compound  space group  experiment  theory  result
tetragonal Cs<sub>2</sub>PdBr<sub>4</sub>Cl<sub>2</sub>  I4/mmm, #139  -  r²SCAN+rVV10  electron band mass 0.62 m_e
cubic V<sub>6</sub>CrAl  Pm-3, #200  -  r2SCAN  Im ε<sub>inter</sub> at ħω = 0.5 eV 105; Im ε<sub>inter</sub> at ħω = 0.75 eV 75; Im ε<sub>inter</sub> at ħω = 1 eV 67; Im ε<sub>inter</sub> at ħω = 1.25 eV 52; Im ε<sub>inter</sub> at ħω = 1.5 eV 43; Im ε<sub>inter</sub> at ħω = 2 eV 29
Tl2Pu2Br7  Cmmm  -  HSE06  calculated E<sub>g</sub> (one spin channel) 4.18 eV
cubic FrY<sub>3</sub>F<sub>10</sub>  Fm-3m, #225  -  r2SCAN  electron band mass 3.10 m_e
trigonal Hf<sub>6</sub>In<sub>2</sub>N  P-3m1, #164  -  r2SCAN  elastic stiffness constant C<sub>11</sub> 202 GPa; elastic stiffness constant C<sub>12</sub> 101 GPa; elastic stiffness constant C<sub>13</sub> 75.1 GPa; elastic stiffness constant C<sub>33</sub> 246 GPa; elastic stiffness constant C<sub>44</sub> 62.0 GPa; elastic stiffness constant C<sub>14</sub> -12.6 GPa
hexagonal CsNb<sub>6</sub>I<sub>11</sub>  P6<sub>3</sub>22, #182  -  r²SCAN+rVV10  electron density-of-states effective mass 11 m_e; effective conduction band density of states (300 K) 8.5e+20 cm^-3; gap to the next-higher conduction band in the same spin channel 0.17 eV; hole eff. mass 18 m_e; valence-band density-of-states effective mass 9.4 m_e; effective density of states for holes at room temperature 7.2e+20 cm^-3
monoclinic SrFeGe<sub>2</sub>  P2<sub>1</sub>/m, #11  -  r2SCAN  mean Bader atomic volume of strontium 18.8 Å^3; mean Bader atomic volume of iron 15.5 Å^3; mean Bader atomic volume of germanium 24.8 Å^3
monoclinic BaTiS<sub>3</sub>  P2<sub>1</sub>/m, #11  BaTiS3 (P63/mmc): volume 22.92 Å³/atom (diffraction)  r²SCAN+rVV10  atomic volume 24.2 Å³/atom
orthorhombic Y<sub>2</sub>Ag<sub>4</sub>Zn<sub>3</sub>  Fmmm, #69  -  r2SCAN  Im ε<sub>inter</sub> at ħω = 3 eV 9.4; Im ε<sub>inter</sub> at ħω = 5 eV 7.6
tetragonal ZrCo<sub>2</sub>P<sub>2</sub>  I4/mmm, #139  -  r2SCAN  Co–P nearest-neighbor distance 2.19 Å; Zr–P nearest-neighbor distance 2.85 Å
tetragonal Sc<sub>2</sub>VGaN  P4/mmm, #123  -  r2SCAN  Im ε<sub>inter</sub> at ħω = 3 eV 15; Im ε<sub>inter</sub> at ħω = 5 eV 7.1
monoclinic Ba(N<sub>3</sub>)Cl  P2<sub>1</sub>/m, #11  -  r2SCAN  elastic stiffness constant C<sub>11</sub> 88.8 GPa; elastic stiffness constant C<sub>12</sub> 29.3 GPa; elastic stiffness constant C<sub>13</sub> 21.6 GPa; elastic stiffness constant C<sub>22</sub> 58.7 GPa; elastic stiffness constant C<sub>23</sub> 27.6 GPa; elastic stiffness constant C<sub>33</sub> 51.6 GPa